| Crystal | Space group | Case | Theory | Remark | Result | expt. |
|---|---|---|---|---|---|---|
| V$_{2}$AlC MAX phase | - | - | r2SCAN meta-GGA | - | calculated bandgap energy 0.00 eV | band gap = 0 eV (MAX phase, a metal, no gap) |
| NaPSe2 | Pm | - | r2SCANh | - | calculated min. direct gap 0.51 eV; theoretical density 3.54 g/cc | - |
| Ca$_{2}$VN$_{3}$ | C2/c | - | r2SCAN+rVV10 | - | cell volume per atom 13.8 Å^3/atom | volume = 14.09 Å³/atom (293 K, diffraction) |
| RbLu$_{2}$F$_{7}$ | Cmmm | - | r2SCAN meta-GGA | - | static dielectric constant ε$_{0}$ 7.9 | - |
| In$_{3}$P$_{2}$SBr | Pmn2$_{1}$ | - | r2SCAN+rVV10 | or more | largest principal effective mass of holes 50 m0 | - |
| Hf$_{2}$InB$_{2}$ | P$\bar{6}$m2 | - | r2SCAN, from the optical spectrum | - | ω$_{p}$,intra 4.10 eV | - |
| Li$_{7}$Mn$_{2}$O$_{6}$F$_{3}$ | P$\bar{3}$1m | - | r2SCAN+U | - | cell volume per atom 8.1 Å^3/atom | - |
| KBi3O4Cl2 | Amm2 | - | HSE06 with spin-orbit coupling | - | fraction of the CBM spin texture along a single axis (HSE06) 54 %; conduction-band-edge spin splitting calculated with HSE06 251 meV; energy gap E$_{g}$ from the HSE06 hybrid functional with spin–orbit interaction 3.15 eV; spin splitting at the top of the valence band with the HSE06 hybrid functional 44 meV; HSE06 conduction-band-edge Rashba constant 1.52 eV Å; overall single-axis fraction of the CBM spin texture (HSE06) 53 % | - |
| BiSBr | Pmmn | - | r2SCAN+rVV10 | - | net magnetization 0.00 μB per atom | - |
| Li$_{5}$TaS$_{4}$Br$_{2}$ | Amm2 | - | r2SCAN meta-GGA | - | formation energy per atom -1.46 eV per atom | - |
| Na$_{4}$UO$_{5}$ | I4/m | temperature: 300 | Boltzmann equation in r2SCAN | - | isotropic average of the lattice thermal conductivity tensor at 300 K (Boltzmann transport, r2SCAN meta-GGA) 5.52 W/m·K; lowest directional κ$_{L}$ at 300 K (r2SCAN) 4.95 W/m·K; κ$_{L}$,max/κ$_{L}$,min (r2SCAN, 300 K) 1.3; mean relative phonon linewidth at 300 K (r2SCAN) 3.2 %; relative coherence contribution to the lattice thermal conductivity at 300 K (BTE, r2SCAN) 6 % | - |
| RhIrP | F-43m | - | r2SCAN meta-GGA | - | width of the photon-energy range with indefinite permittivity 0.00 eV; C*$_{ab}$ 5; CIELAB L* 74; a* 1; b* component in CIE L*a*b* color space -5; lowest plasma energy ħω_p over all polarisations 7.40 eV | - |